Computed values

When Al₄V₂Sc in I4/mmm is calculated with hybrid DFT (HSE06), the formation energy per atom is -0.43 eV/atom. When Ag2PS4 in I-42m is calculated with r2SCAN+D3(BJ)-ATM, the atomic volume is 22.9 Å³ per atom. We ran hybrid DFT (HSE06) on YLaRbKTe₂S₂ in P2/m (remark: doubtful: the cell and its end members may not have kept one structure) and found that its energy relative to the composition-weighted average of KRbLaYTe₄ and KRbLaYS₄ in their P2/m forms is 40.33 meV/atom. When VGeAs in I4mm is calculated with DFT-PBEsol, the lowest optical-branch frequency at the BZ center (negative for an imaginary mode) is 169.2 cm⁻¹. When PbB₂ZrS₃O₃ in P1 is calculated with DFT (LDA), the electron band mass is 0.98 m_0. We ran B3LYP on Al₂Cs₂As₂S in C2/m and found that its lowest optical-branch frequency at the BZ center (negative for an imaginary mode) is 44.59 cm⁻¹. We ran PET-OMAD-S (machine-learned potential) on ordered ZnSe₀.₆₂₅Te₀.₃₇₅ in P3m1 (remark: without LO-TO splitting) and found that its highest-frequency Γ mode without LO–TO splitting is 231 cm⁻¹. When InAs in Pa3̄ is calculated with PBEsol+D3(BJ), the atomic volume is 24.6 Å³ per atom. Experimentally, InAs (F-43m) has a volume of 27.79 Å³/atom (diffraction). When ordered Sn₀.₆₂₅Ge₀.₃₇₅ in P1 is calculated with hybrid DFT (HSE06), the DOS within ~0.2 eV of E_F is 0.109 states/eV per atom. We ran DFT-PBEsol on Ga₂PtHf in Cmcm and found that its K_0 is 162 GPa. We ran hybrid DFT (HSE06) on Al₂Ga₂InAs₅ in Imm2 and found that its theoretical band-gap energy is 1.53 eV. We ran DFT-PBEsol on rock-salt CaTe in Fm-3m (-3.6% biaxial strain in the (001) plane, other dimensions held) and found that its mean nearest-neighbour distance is 3.036 Å, its shortest Te–neighbor distance in the first coordination shell is 3.036 Å and its longest Te bond length in the first coordination shell is 3.150 Å. We ran rVV10 on PbInS₃ in P3̄1m and found that its DOS within ~0.2 eV of E_F is 0.085 states/eV per atom, its modulus of rigidity (Hill average) is 10.41 GPa, its Young's modulus E in the Hill approximation is 27.75 GPa, its single-crystal elastic constant C11 is 67.81 GPa, its single-crystal elastic constant C12 is 26.69 GPa and its single-crystal elastic constant C13 is 14.26 GPa. We ran hybrid DFT (HSE06) on GaInCu₂S₄ in I4̄ (uniaxial strain ∥ [110]: -1.5%) and found that its lowest optical-branch frequency at the BZ center (negative for an imaginary mode) is 74.37 cm⁻¹. When YCuHfS4 in Imma is calculated with DFT (r2SCAN), the lowest optical-branch frequency at the BZ center (negative for an imaginary mode) is 52.92 cm⁻¹, the lattice thermal conductivity at room temperature, averaged over x, y and z is 2.496 W/m·K and the κ_l,avg (300 K, no isotope scattering) is 2.501 W/m·K. We ran BEEF-vdW on 2H-WS₂ in P6₃/mmc ([112̄0]–[0001] shear strain: +3.38%) and found that its lowest optical-branch frequency at the BZ center (negative for an imaginary mode) is 12.57 cm⁻¹.